Simulation summary

Task: estimate the SevenNet-l3i5 (machine-learned potential) result for BiFeLaO₆Sc (R3, no. 146) (-1.5% uniaxial strain along [0001]) (remark: not the ground state).
Answer: average volume per atom 13.2 Å³ per atom

Q: What does PBE+D3(BJ) give for WTaS3Se (P3m1)?
A: The average volume per atom is 18.7 Å³ per atom.

Q: What does GFN1-xTB (tight binding) give for Ge5Si3 (Cm)?
A: The average volume per atom is 23.4 Å³ per atom.

Q: What does MACE-MPA-0 (machine-learned potential) give for C14 Mn₂Nb?
A: The average volume per atom is 13.2 Å³ per atom.

Q: What does DFT (PBE) give for LiLaSnP₂ (lithium lanthanum tin phosphide) (Pmmm, no. 47)?
A: The average volume per atom is 21.3 Å³ per atom.

Task: estimate the PET-OMat-S (machine-learned potential) result for ZrMo2O8 (C2/c) (-3% biaxial strain in the (010) plane).
Answer: average volume per atom 13.4 Å³ per atom
Experiment gives unstrained ZrMo2O8 (C2/c) a volume of 13.00 Å³/atom (diffraction).

Q: What does PET-OMAD-S (machine-learned potential) give for PbTiN₂ (lead titanium nitride) (P4/nmm, no. 129) (-2.4% biaxial strain in the (100) plane)?
A: The average volume per atom is 13.6 Å³ per atom.

Q: What does PBE+D3(BJ) give for PdTa2P3F3 (Cm)?
A: The average volume per atom is 16.0 Å³ per atom.

Q: What does DFT (LDA) give for MoHfP₂ (molybdenum hafnium phosphide) (P3̄m1, no. 164)?
A: The average volume per atom is 15.3 Å³ per atom.

Task: estimate the PET-MAD-S 1.6 (machine-learned potential) result for MoP (molybdenum monophosphide) (P6̄m2, no. 187) (+0.8% uniaxial strain along [11-20]).
Answer: average volume per atom 14.5 Å³ per atom
In experiments on unstrained MoP (P-6m2), the volume is 14.35 Å³/atom (diffraction).

Q: What does MACE-MPA-0 (machine-learned potential) give for BaFe₂P₂ (barium iron phosphide) (I4/mmm, no. 139) (at 2.5 GPa)?
A: The average volume per atom is 17.8 Å³ per atom.
In the lab, BaFe2P2 (I4/mmm) at ambient pressure shows a volume of 18.35 Å³/atom (diffraction).

Q: What does PET-OMat-S (machine-learned potential) give for ordered CoNiGe₀.₅Si₁.₅ (Pm, no. 6) (-1.5% biaxial strain in the (001) plane)?
A: The average volume per atom is 12.2 Å³ per atom.

Q: What does DFT (PBEsol) give for SrGa₂Se₄ (strontium selenogallate) (Cccm, no. 66) (-1.2% biaxial strain in the (010) plane)?
A: The average volume per atom is 25.7 Å³ per atom.

Task: estimate the optB88-vdW result for Y2Mg3Cd5 (Amm2).
Answer: average volume per atom 24.0 Å³ per atom

Task: estimate the DFT (PBEsol) result for PtPdGeSi (Pm) (-1% uniaxial strain along [100]).
Answer: average volume per atom 15.3 Å³ per atom

Task: estimate the DFT (PBEsol) result for ordered Hf₀.₅Zr₀.₅ (P6̄m2, no. 187).
Answer: average volume per atom 22.0 Å³ per atom

Q: What does DFT (PBE) give for ordered Sn₀.₅Ge₀.₅O₂ (P4̄2₁m, no. 113)?
A: The average volume per atom is 11.1 Å³ per atom.

Q: What does optB88-vdW give for ordered Ge₀.₅Si₀.₅C (P6̄m2, no. 187) (at 6 GPa)?
A: The average volume per atom is 13.7 Å³ per atom.

Task: estimate the PBE+U result for BaFeCrF7 (C2/c).
Answer: average volume per atom 14.3 Å³ per atom

Q: What does SevenNet-l3i5 (machine-learned potential) give for the Cu-Co-Ni compound CuCoNi (I4mm, no. 107)?
A: The average volume per atom is 11.1 Å³ per atom.

Task: estimate the PET-OMat-S (machine-learned potential) result for the Hf-Co-Sn compound Hf₅CoSn₃ (P6₃/mcm, no. 193).
Answer: average volume per atom 20.6 Å³ per atom

Q: What does DFT (r2SCAN) give for rutile germanium oxide?
A: The average volume per atom is 9.3 Å³ per atom.
Measurements on it find a volume of 9.22 Å³/atom (diffraction).

Task: estimate the DFT (PBEsol) result for BC₂Cu₂ (I4/mmm, no. 139).
Answer: average volume per atom 9.4 Å³ per atom

Task: estimate the PET-MAD-S 1.6 (machine-learned potential) result for CsAuF2 (R-3m).
Answer: average volume per atom 19.5 Å³ per atom